Simulation summary

Ta2Nb2Ru (I4/mmm)
functional: LDA
density of states within about 0.2 eV of the Fermi level: 0.625 states/eV per atom

ZnCd₂Se₃ (P3m1), -1% [0001] uniaxial strain
functional: PET-OMAD-S (machine-learned potential)
remark: without LO-TO splitting
top optical phonon: 229 cm⁻¹

L10 CoPt (P4/mmm), +2% [001] uniaxial strain
functional: LDA+SOC
density of states within about 0.2 eV of the Fermi level: 1.229 states/eV per atom
largest spin moment on one atom: 1.743 μB
largest orbital moment on one atom, in size: 0.091 μB
experimental value: CoPt (P4/mmm): ordered moment = 1.7 μB (for Co, on a powder)

Mg5SSe4 (Immm), +1.2% uniaxial strain along [010]
functional: r2SCAN
lowest optical phonon at the zone centre (negative if imaginary): 91.51 cm⁻¹
mean lattice thermal conductivity at 300 K: 5.641 W/(m K)
mean lattice thermal conductivity at 300 K with a single isotope of each element: 5.707 W/(m K)